Calculated properties

| formula | symmetry | system | theory | result | lab value |
|---|---|---|---|---|---|
| B3 Bi1 O6 | R3, no. 146 | - | DFT-r2SCAN | theoretical density 4.80 g cm⁻³; decomposition energy ΔEd (compound minus competing phases) 45 meV per atom; atomisation energy per atom 6.05 eV/atom | B3 Bi1 O6 (C2): density = 4.9 g/cm³ |
| Ni1 P4 Si3 | P-43m, no. 215 | - | DFT-r2SCAN | electronic part of the relative permittivity (εel) 16.97; lowest optic-mode frequency ω_opt,min 150 cm⁻¹; highest phonon frequency at Γ with the non-analytical term correction 512 cm⁻¹; highest principal index of refraction 4.12; average Born effective charge of Ni -3.58 e | - |
| Ag1 As1 S1 | Pnma, no. 62 | - | r2SCAN+D4 | magnetic moment per atom 0.0 μB/atom | - |
| Au3 Bi2 Cs1 Na2 | P-3m1, no. 164 | - | r2SCAN+rVV10 | formation enthalpy -0.3 eV/atom | - |
| AsTeI | P3m1 | - | r2SCAN, of the electrons alone, at long wavelengths | optical birefringence 1.260; refractive index n 3.938 | - |
| Al1 In1 S4 Zn1 | I-4, no. 82 | - | r2SCAN+rVV10 | highest value of the Brillouin figure n⁷p²/(ρv) 454 10⁻⁹ m² s/kg; pressure coefficient of the mean refractive index 12.39 10⁻³ per GPa; max. stress optical coefficient (SOC) 20.71 per TPa; maximum acousto-optic figure of merit M2 for longitudinal waves 9.47 10⁻¹⁵ s³/kg | - |
| Bi1 I2 Li1 O1 | P4/nmm, no. 129 | - | DFT-HSE06 | theoretical band gap 1.7 eV | - |
| O11 P2 Si2 Zn2 | C2, no. 5 | - | DFT-r2SCAN | formation enthalpy -2.5 eV/atom | - |
| SrAu3Ge | P4mm | - | DFT-PBE | magnetic moment per atom 0.0 μB/atom | - |
| N4 Sc1 Ti3 | I4/mmm, no. 139 | - | DFT-PBEsol | electron-phonon-coupling-weighted log-average phonon energy 36.7 meV; clean-limit London penetration depth 39 nm; ξ_clean 135 nm; superconducting gap variation over the Fermi surface 67 %; λep⟨(ħω)²⟩ 1082 meV² | - |
| AuGa2Al3 | Cmcm | wavelength: 300, thickness: 10 | DFT-PBEsol | b* (yellowness/blueness) -1; C*ab 2; total solar absorptance of a smooth, flat surface 19 %; visible light transmission (VLT) at 10 nm film thickness 10 %; energy width of the hyperbolic regime 0.00 eV; difference in reflectivity between polarization directions at a wavelength of 300 nm 6 points | - |
| Be1 Br1 Cl3 Li2 | R-3, no. 148 | - | DFT-r2SCAN | theoretical density 2.06 g cm⁻³; decomposition energy ΔEd (compound minus competing phases) 34 meV per atom; atomisation energy per atom 3.51 eV/atom | - |
| Li4ZnO3 | I-4m2 | - | DD-RSH-CAM with spin-orbit coupling | theoretical difference between the lowest direct and fundamental band gaps (E_dir − Eg) in DD-RSH-CAM 0.00 eV | - |
| Ge2 K2 O7 Pb2 | P-3, no. 147 | - | DFT-r2SCAN | average volume per atom 18 Å^3/atom | - |
| Ca1 N1 Pd1 | P4/mmm, no. 123 | - | r2SCAN+rVV10 | ħω_p (max) 7.93 eV; maximum-to-median ratio of the three principal plasma frequencies 4.1 | - |
| Ba3Ti3O6(BO3)2 | P-62m | - | G0W0 with spin-orbit coupling | theoretical band gap 4.1 eV | - |
| Nb4SnB2S | P-6m2 | - | PBEsol, quasi-harmonic to first order | average linear thermal expansion coefficient at room temperature (PBEsol) 6.5 ppm/K; average αL (PBEsol, 300–1000 K) 7.3 ppm/K; PBEsol Grüneisen parameter γ at room temperature 1.51; PBEsol linear CTE along a at room temperature 5.3 ppm/K; axial thermal expansivity in the b direction at room temperature from DFT-PBEsol 5.3 ppm/K; αc (300 K, PBEsol) 8.9 ppm/K | - |
| 3R-MoSe2 | R3m, no. 160 | - | HSE06, on the structure from r2SCAN+rVV10, of the electrons alone, at long wavelengths | HSE06 refractive index 3.555; birefringence Δn calculated with HSE06 1.408 | MoSe2 (P63/mmc): refractive index = 4.22; MoSe2 (layered, uniaxial, P63/mmc): size of the birefringence = 1.44 (at 1550 nm, optically negative, spectroscopic ellipsometry) |
| C2 Ti1 Zr1 | R-3m, no. 166 | - | DFT-r2SCAN | magnetic moment per atom 0.0 μB/atom | - |
| PaO2(IO3) | Pmn21 | - | DFT-r2SCAN | electronic part of the relative permittivity (εel) 3.93; lowest zone-center optical phonon frequency 33 cm⁻¹; highest phonon frequency at Γ with the non-analytical term correction 875 cm⁻¹; mean infrared-active phonon frequency 140 cm⁻¹; ionic dielectric constant ε_ion 8.6 | - |
| CsCaAs | P4/nmm | - | r2SCAN+rVV10 | electron Fröhlich coupling constant α 1.99; large-polaron binding energy Ep (electrons) 33.9 meV; Fröhlich αh 4.37; hole Fröhlich polaron binding energy E_pol 77.1 meV; static relative permittivity εs entering the polaron model 10.8; mean longitudinal optical phonon energy ħω_LO 17 meV | - |
| PdAu2O4 | P4/m | temperature: 300 | Boltzmann equation in PET-MAD, on a structure that the potential relaxed and DFT didn't | average phonon thermal conductivity at room temperature from Boltzmann transport with an ML potential 66.15 W/(m K); lattice contribution to the thermal conductivity at room temperature, maximum over all directions (Boltzmann transport, machine-learnt potential) 145.07 W/(m K); MLIP-BTE phonon thermal conductivity at room temperature, minimised over all directions 26.69 W/(m K); max/min LTC anisotropy at room temperature (MLIP-BTE) 5.44; mean phonon thermal conductivity κph at room temperature for isotopically pure material (Boltzmann transport, machine-learned force field) 67.97 W/(m K); average fractional linewidth Γ/ω at room temperature from the phonon BTE with an ML potential 0.4 % | - |
| Cl1 H1 Li2 O1 | P4mm, no. 99 | - | BSE on r2SCAN | X-ray linear dichroism (XLD) at the lithium K edge 11.550 Mb; Bethe-Salpeter exciton binding energy Eb of the first Li 1s absorption peak 1.0 eV | - |
| P1 Y3 | Pnma, no. 62 | - | DFT-r2SCAN | magnetic moment per atom 0.0 μB/atom | - |
| Cu1 Ga2 Ti1 | P4/mmm, no. 123 | - | DFT-r2SCAN | electron-phonon resistivity at 300 K 13 micro-ohm cm | - |
| Na2 S2 Zn1 | Ibam, no. 72 | temperature: 300, bands: hse06, carriers: holes, doping: 19 | phonons at Γ and the response to a field (r2SCAN) | static permittivity entered in the AMSET transport calculation 10.9; effective polar-optical-phonon (POP) energy 33 meV | - |
| In4Sn | R-3m | - | r2SCAN+rVV10 | total solar absorptance of a smooth, flat surface 9 %; −Re(ε)/Im(ε) at a wavelength of 633 nm 2.75; reflectivity R(λ = 633 nm) 91 %; visible light transmission (VLT) at 10 nm film thickness 13 %; difference in reflectivity between polarization directions at a wavelength of 633 nm 3 points; ⟨ε2^inter⟩ (λ = 800–2500 nm) 94.3 | - |
| As1 Ba1 H1 Hg1 | P3m1, no. 156 | - | r2SCAN, harmonic | mean force constant of Ba (r2SCAN) 62 N/m | - |
| As2 Ir2 K1 | I4/mmm, no. 139 | - | phonons alone in r2SCAN, at 300 K | electron λ_mfp (300 K, r2SCAN) 9.3 nm | - |
| Ca1 Ga1 H1 Sn1 | P3m1, no. 156 | - | r2SCAN+rVV10 | theoretical density 4.77 g cm⁻³; decomposition energy ΔEd (compound minus competing phases) 21 meV per atom; atomisation energy per atom 3.25 eV/atom | - |
| B2 Ba3 C4 N4 | C2/m, no. 12 | - | r2SCAN, of the electrons alone, at long wavelengths | optical birefringence 0.646; refractive index n 2.285 | - |
| Li2CaSiO4 | I-42m | - | r2SCAN+rVV10 | average volume per atom 10 Å^3/atom | volume = 10.33 Å³/atom (diffraction) |